Simulation summary

L12 LaPb3 | DFT-LDA | enthalpy of formation: -0.54 eV atom⁻¹; vs experimental value: formation enthalpy = -0.594 eV per atom (give or take 0.022, at 300 K, by direct isoperibol calorimetry)